Within DFT-PBEsol, BaMnSb2 (space group I4/mmm) (+1% biaxial strain in the (001) plane) is found to have a highest spin moment of any atom of 3.641 μB, a total energy per atom referenced to zero strain of 1.418 meV/atom and an average of the two in-plane principal stresses (tension taken as positive) of 0.796 GPa. In the lab, BaMnSb2 (I4/mmm) shows an ordered moment of 3.95 μB (for Mn, at 4 K, by neutron diffraction, on a single crystal).

Within r²SCAN+D4, Al2 In2 N3 Sb1 (space group P3m1) is found to have a density of electronic states g(E) within roughly 0.2 eV on either side of the Fermi level of 0.121 states/eV per atom.

Within DFT-PBEsol, Lu1 O7 Si2 Y1 (space group C2) is found to have a calculated E_gap of 4.8 eV.

A two-dimensional structure of cadmium iodide was studied in PBE+D3(BJ), where its EA equals 3.7 eV.

C2 Ge3 Si3 (space group R3m) was studied in revPBE, where its density of electronic states g(E) within roughly 0.2 eV on either side of the Fermi level equals 0.156 states/eV per atom.

Within DFT-PBE, In1 N3 Sc2 (space group Immm) is found to have a length of lattice vector a of 3.253 Å, a unit cell dimension b of 4.589 Å, a c-axis length of 9.687 Å, a calculated density of 5.667 g/cm^3, a mean nearest-neighbour distance of 2.248 Å and a smallest first-neighbour distance of indium of 2.294 Å.

Within PET-OMat-S (machine-learned potential), K1 S1 Se1 Ti1 (space group Pmm2) is found to have a ΔH_f of -1.1 eV atom⁻¹.

Ni1 Pd1 Pt1 Ru3 (space group Pmm2) ((001) in-plane biaxial strain of -1%) was studied in CHGNet 0.3.0 (machine-learned potential), where its total energy per atom referenced to zero strain equals 2.422 meV/atom and its average of the two in-plane principal stresses (tension taken as positive) equals -2.686 GPa.